formula & space group & functional & formation energy from the elements [eV per atom] & observed \\
\hline
BiF$_{3}$ (bismuth trifluoride) & Pnma & r²SCAN & -2.6 & formation enthalpy -899.6 kJ/mol (solution calorimetry) \\
Pd2AlO6 & Cmmm & r²SCAN & -1.1 & - \\
ZnAl$_{2}$GeAs$_{4}$ & I-42m & HSE06 & -0.4 & - \\
NbMo$_{6}$S$_{8}$ & P-1 & r²SCAN & -0.8 & - \\
Al$_{2}$NbN$_{4}$H$_{2}$ & P6$_{3}$/mmc & r²SCAN & -1.1 & - \\
LaAl3C3 & Pnma & r²SCAN & -0.3 & - \\
Zr$_{5}$Ni$_{6}$Sn$_{5}$ & I-4m2 & r²SCAN & -0.7 & - \\
PtGaSe & P2$_{1}$3 & r²SCAN+rVV10 & -0.5 & - \\
Sc$_{2}$Ta$_{2}$W$_{3}$Re$_{2}$ & P-3m1 & r²SCAN+rVV10 & -0.1 & - \\
CsLi$_{2}$Bi & R-3m & r²SCAN+rVV10 & -0.5 & - \\
NdAl3C3 & P63/mmc & r²SCAN & -0.3 & - \\
W$_{3}$PtC$_{2}$ & P-6m2 & r²SCAN & -0.2 & - \\
LaGaSb$_{2}$ & C222$_{1}$ & r²SCAN+rVV10 & -0.8 & - \\
Ta$_{4}$Ir$_{5}$Ga & C2/m & r²SCAN & -0.6 & - \\
Sr$_{3}$Sn$_{2}$Se$_{5}$ & C2/m & r²SCAN+rVV10 & -1.6 & - \\
KSr(NH)(NH$_{2}$) & P2$_{1}$/m & vdW-DF3-opt2 & -0.5 & - \\
perovskite YGaO$_{3}$ & - & r²SCAN+rVV10 & -3.1 & - \\
SiSF$_{2}$ & Amm2 & r²SCAN+rVV10 & -2.4 & - \\
HfPd$_{2}$Ag$_{2}$ & Cmmm & PBEsol & -0.5 & - \\
Ni$_{2}$SbTe & P-3m1 & r²SCAN & -0.2 & - \\
Cu3AsO4 & I-42m & HSE06+D3 & -0.7 & - \\
GdAg$_{8}$Hg$_{16}$Ga$_{7}$S$_{32}$ & P-42m & HSEsol & -0.5 & - \\
Hf$_{3}$Pd$_{2}$Te & I4/mmm & r²SCAN & -0.5 & - \\
BaCuP & Pnma & r²SCAN & -0.8 & - \\
Li$_{2}$CdSiSe$_{4}$ & Pmn2$_{1}$ & r²SCAN & -1.0 & - \\
Ca$_{6}$Mg$_{23}$ & Fm-3m & BEEF-vdW & -0.1 & - \\
FeAlB$_{2}$As$_{4}$O$_{16}$ & I-4 & r²SCAN+U & -1.9 & - \\
CaSc$_{7}$V$_{7}$O$_{28}$(SO$_{4}$) & I222 & HSE06 & -2.9 & - \\
BeGeSi$_{29}$N$_{40}$ & Pm & r²SCAN & -1.2 & - \\
tetragonal germanium arsenide & - & r²SCAN & 0.1 & - \\
Ac$_{3}$Cu$_{4}$Si$_{4}$ & P-4m2 & r²SCAN & -0.6 & - \\
ZrTi3O8 & Pca21 & r²SCAN & -3.4 & - \\